1. orthorhombic Al2 Fe3 Si4 in #63: r2SCAN+D3 enthalpy of formation -0.30 eV atom⁻¹
2. orthorhombic Lu1 Ni1 Si3 in #65: r2SCAN+D3 longitudinal elastic wave velocity 6.24 km s⁻¹, transverse speed of sound 3.76 km s⁻¹, Debye temperature (ΘD) 496 K
3. Cs2HgSn3Se8 in P212121: rev-vdW-DF2 enthalpy of formation -0.59 eV atom⁻¹
4. tetragonal ordered Ba₀.₉Sr₀.₁TiO₃ in #75: DFT (PBEsol) (remark: of the electrons alone, at long wavelengths) refractive index (RI) 2.49, Δn 0.136
5. rocksalt EuS: r2SCAN+D3 elastic modulus C33 151 GPa, elastic modulus C44 30.0 GPa, elastic modulus C66 30.0 GPa; vs expt.: C44 27.3 GPa (cubic, 77 K)
6. NbPt3 in P21/m: PET-MAD (a learned potential that was trained on r2SCAN), at its own relaxed structure and not DFT's enthalpy of formation -0.72 eV atom⁻¹
7. cubic C4 Hg1 K2 N4 in #227: HSE06 hybrid DFT average volume per atom 24.5 A^3/atom; vs expt.: volume 23.61 Å³/atom (diffraction)
8. CsCl-type CsI: optB88-vdW unit-cell parameter a 4.547 Å; vs expt.: a = 4.567 Å (CsCl type, powder, 300 K, X-ray diffraction)
9. tetragonal ZrAl₃: SCAN enthalpy of formation -0.52 eV atom⁻¹; vs expt.: formation enthalpy -196 kJ/mol, or -0.5079 eV/atom (Knudsen effusion)
10. perovskite SmScO₃: SCAN bulk elastic modulus 181 GPa
11. α-BiB3O6 in C2: PBE0 enthalpy of formation -2.21 eV atom⁻¹
12. layered perovskite Sr₂RuO₄ in #139: B3LYP unit-cell parameter a 3.914 Å, c lattice constant 12.857 Å; vs expt.: a = 3.87, c = 12.74 Å (K2NiF4 type)
13. calcite-type FeCO₃: r2SCAN meta-GGA modulus of elasticity in shear (isotropic) 45.7 GPa, aggregate Young's modulus 122 GPa, Poisson's ratio (polycrystalline average) 0.336, elastic modulus C11 238 GPa, elastic modulus C12 132 GPa, elastic modulus C13 81.5 GPa; vs expt.: shear modulus 51 GPa (siderite, isotropic polycrystalline average), Poisson's ratio 0.32 (siderite, isotropic polycrystalline average), C11 229 GPa (by Brillouin spectroscopy), C12 112 GPa (by Brillouin spectroscopy), C13 75 GPa (by Brillouin spectroscopy); FeCO3 (siderite, R-3c): Young's modulus 125 GPa (film, 298 K, average, polycrystalline corrosion scale grown on carbon steel, Vickers micro-indentation)
14. tetragonal Pt1 S1 in #131: PBE0 average volume per atom 18.6 A^3/atom; vs expt.: volume 18.36 Å³/atom (diffraction)
15. hexagonal Ga3 Sc5 in #193: RPBE magnetization M 0.00 μB per atom
16. half-Heusler HfCoSb in F-43m: optB88-vdW elastic modulus C33 272 GPa, elastic modulus C44 70.8 GPa, elastic modulus C66 70.8 GPa
17. rutile ZnF₂ in #136: HSE06+D3 (remark: the highest of several in any direction) zone-center LO phonon frequency 510 cm⁻¹
18. hexagonal MnAs: DFT (PBEsol) enthalpy of formation -0.19 eV atom⁻¹; vs expt.: formation enthalpy -14 kcal/mol (298 K)
19. magnetite (Fe3O4) in Fd-3m: DFT (PBEsol) spin moment at the Fe site 3.31 μ_B; vs expt.: ordered moment 3.7 μB (powder, for Fe, 298 K, B (octahedral) site, room temperature uncertain)
20. antifluorite Na₂S in #225: HSE06+D3 modulus of elasticity in shear (isotropic) 20.7 GPa, aggregate Young's modulus 52.2 GPa, Poisson's ratio (polycrystalline average) 0.257, elastic modulus C11 62.8 GPa, elastic modulus C12 22.3 GPa, elastic modulus C13 22.3 GPa; vs expt.: C11 81.4 GPa (antifluorite), C12 33.4 GPa (antifluorite)
21. marcasite-type RuP₂: rVV10 enthalpy of formation -0.55 eV atom⁻¹
22. fluorite-type SrF₂: PBE+D3 unit-cell parameter a 5.817 Å; vs expt.: a = 5.8 Å
23. orthorhombic Mg1 Nb2 O6 in #60: DFT-LDA optical permittivity ε_opt 4.98
24. gupeiite (Fe₃Si): r2SCAN meta-GGA spin moment at the Fe site 2.65 μ_B; vs expt.: ordered moment 2.15 μB (Cu2MnAl type, for Fe, Fe II site)
25. orthorhombic Ag4 O7 V2 in #61: revPBE (remark: it relaxed far from the starting structure) enthalpy of formation -1.27 eV atom⁻¹
26. La₂Hf₂O₇ pyrochlore: PBE+D3 (remark: the highest of several) zone-center LO phonon frequency 632 cm⁻¹
27. LiMgPO4 in Pnma: DFT-LDA (remark: of the electrons alone, at long wavelengths) refractive index (RI) 1.66, Δn 0.0219
28. delta-AlO(OH) in #31: B3LYP computed minimum direct band gap 8.00 eV
29. alpha-NiS in #194: vdW-DF3-opt2 unit-cell parameter a 3.432 Å, c lattice constant 5.160 Å; vs expt.: a = 3.439, c = 5.348 Å (NiAs type, form stable above 485 C)
30. monoclinic Cl3 Er1 in #12: r2SCAN+D3 unit-cell parameter a 6.764 Å, unit-cell parameter b 11.675 Å, c lattice constant 6.366 Å, angle between the a and c axes 110.55 degrees
31. beta-FeSi₂: r2SCAN meta-GGA average volume per atom 12.2 A^3/atom; vs expt.: volume 12.54 Å³/atom (diffraction)
32. tetragonal Zn₃P₂: RPBE longitudinal elastic wave velocity 4.80 km s⁻¹, transverse speed of sound 2.74 km s⁻¹, Debye temperature (ΘD) 336 K; vs expt.: longitudinal speed of sound 5290 m/s (polycrystal, ultrasonic), transverse speed of sound 2501 m/s (polycrystal, ultrasonic), Debye temperature 284 K (300 K)